Computed values

LDA (VWN) predicts that Co3NiSi8 (space group Pmmm) has a DOS within ~0.4 eV of E$_{F}$ of 0.280 states/eV per atom.

PET-OMAD-S (machine-learned potential) gives TlSbPBr (space group R3m, no. 160) (+0.8% biaxial strain parallel to (0001)) a V/N of 27.6 A^3/atom.

PBE+D3 predicts that LiSiNO (space group Pca2$_{1}$, no. 29) (-1.2% [010] uniaxial strain) has a theoretical bandgap energy of 5.38 eV.

PET-MAD-S 1.6+D3(BJ) (machine-learned potential) predicts that a two-dimensional crystal of ZrSnS$_{4}$ (remark: without LO-TO splitting) has an ω$_{max}$(Γ) of 355 1/cm.

PW91 gives SrCaTi2O6 (space group P4/mmm) a formation enthalpy of -3.31 eV per atom.

DFT-PBEsol predicts that NaAuCl$_{2}$ (space group Amm2, no. 38) (under 1 GPa) has a DOS within ~0.2 eV of E$_{F}$ of 0.095 states/eV per atom.

DFT-PBEsol gives VIr3 (space group Pm-3m) a theoretical bandgap energy of 0.00 eV.

SevenNet-0 (machine-learned potential) gives Hg$_{3}$S$_{2}$Te (space group P3m1, no. 156) (remark: without LO-TO splitting) an ω$_{max}$(Γ) of 251 1/cm.

DFT-PBEsol predicts that LuTaO$_{4}$ (lutetium tantalate) (space group P2/c, no. 13) (remark: doubtful: it includes the strain energy of another functional's geometry) has a formation enthalpy of -3.35 eV per atom.

DFT-r2SCAN gives TaWN$_{2}$ (space group Pmm2, no. 25) (+0.75% biaxial strain parallel to (001)) a cell length a of 2.902 angstrom, a unit cell dimension b of 8.765 angstrom, a c-axis length of 4.990 angstrom, a density of 15.41 g/cm³, an avg. NN distance r$_{NN}$ of 2.207 angstrom and a distance from tungsten to the closest atom in its first coordination shell of 2.201 angstrom.

DFT-PBE predicts that ordered GaAs$_{0.25}$Sb$_{0.75}$ (space group Fmm2, no. 42) (Amm2 chemical order, 50% hetero-pairs) has a formation enthalpy of -0.19 eV per atom.

MACE-MPA-0 (machine-learned potential) gives Ag$_{2}$CuSn (space group Fm$\bar{3}$m, no. 225) a C$_{11}$ of 69.10 GPa, a C$_{12}$ of 83.34 GPa and a C$_{44}$ of 29.02 GPa.

DFT-PBEsol gives Ba$_{2}$FeNbO$_{6}$ (barium iron niobate) (space group P4/mmm, no. 123) (under 7.5 GPa) a magnetic moment per atom of 0.30 μB/atom.

DFT-HSE06 predicts that ordered AlAs$_{0.5}$Sb$_{0.5}$ (space group P3m1, no. 156) has a theoretical smallest direct gap of 0.816 eV.

DFT-PBE predicts that ordered Mg$_{0.75}$Zn$_{0.25}$O (space group R$\bar{3}$m, no. 166) has an energy difference ΔE with respect to the P4/mmm phase of 1.01 meV per atom.

As measured, unstrained ZnSe (phase not stated) has a hole mass of 0.6 m_e (300 K, zincblende and wurtzite not distinguished). WC predicts that wurtzite zinc selenide (space group P6$_{3}$mc, no. 186) (-1.5% biaxial strain parallel to (0001)) has a direction-averaged hole mass m$_{h}$ (harmonic mean) of 0.235 m_0.

DFT (LDA) predicts that ZrGe$_{2}$SiO$_{8}$ (space group Cmm2, no. 35) has a cell length a of 6.201 angstrom, a unit cell dimension b of 6.358 angstrom, a c-axis length of 5.844 angstrom, a density of 5.659 g/cm³ and an avg. NN distance r$_{NN}$ of 1.837 angstrom.

DFT-PBEsol predicts that SnSi$_{5}$Ge$_{6}$ (space group Pmm2, no. 25) has a theoretical smallest direct gap of 0.200 eV.

PET-MAD-S 1.6 (machine-learned potential) gives AuCuSn2 (space group Imm2) a V/N of 20.9 A^3/atom.

HSE06@PBE gives CaZn$_{2}$As$_{2}$ (space group P$\bar{3}$m1, no. 164) a theoretical bandgap energy of 1.17 eV.

DFT-PBE predicts that WMoO6 (space group P4/mmm) (at 10 GPa) (remark: doubtful) has a DOS within ~0.2 eV of E$_{F}$ of 0.071 states/eV per atom.

DFT-PBE gives Ti$_{2}$WMoS$_{8}$ (space group P3m1, no. 156) a DOS within ~0.4 eV of E$_{F}$ of 0.201 states/eV per atom.

As measured, InAs (wurtzite, P63mc) has a band gap of 0.44 eV (nanostructure, 300 K, polarized photocurrent spectroscopy). r2SCANh gives wurtzite InAs (space group P63mc) a theoretical smallest direct gap of 0.656 eV.

MACE-MPA-0 (machine-learned potential) predicts that a sheet of PbMnCl2I2 (+4.8% biaxial strain in its plane) has a strain energy per atom of 22.84 meV per atom and an average in-plane stress (tensile positive) of 1.349 N/m.

Experiment gives InN (F-43m) a highest zone-centre phonon of 457 cm⁻¹ (film, Raman scattering). optB88-vdW predicts that rock salt indium nitride (space group Fm$\bar{3}$m, no. 225) (remark: without LO-TO splitting) has an ω$_{max}$(Γ) of 238 1/cm.

DFT-PBEsol gives HfNb$_{2}$TiO$_{8}$ (space group Pm, no. 6) (-2.4% [100] uniaxial strain) a DOS within ~0.4 eV of E$_{F}$ of 0.462 states/eV per atom, a strain energy per atom of 2.658 meV per atom and a uniaxial stress (tension positive) of -2.772 GPa.

Experiment gives PbZrO3 (Pbam) a volume of 14.27 Å³/atom (100 K, diffraction). rev-vdW-DF2 gives PbZrO$_{3}$ (PZO) (space group P4mm, no. 99) a V/N of 14.7 A^3/atom.

DFT (LDA) predicts that spinel copper cobaltite (remark: doubtful) has a DOS within ~0.4 eV of E$_{F}$ of 0.688 states/eV per atom.

DFT-PBE gives WSnC$_{2}$ (space group P3m1, no. 156) a formation enthalpy of 0.81 eV per atom.

MACE-MPA-0 (machine-learned potential) predicts that SrRuO$_{3}$ (SRO) (space group I4/mcm, no. 140) (-1.2% biaxial strain parallel to (001)) has a strain energy per atom of 1.979 meV per atom and an average in-plane stress (tensile positive) of -2.138 GPa.

When BP (F-43m) is measured, the band gap is 2.0 eV (298 K). rev-vdW-DF2 predicts that BP (boron phosphide) (space group P$\bar{6}$m2, no. 187) has a theoretical bandgap energy of 0.64 eV.

DFT-PBEsol gives ordered Ga$_{0.5}$Al$_{0.5}$As (space group P3m1, no. 156) (+1% biaxial strain parallel to (0001)) a theoretical bandgap energy of 0.60 eV.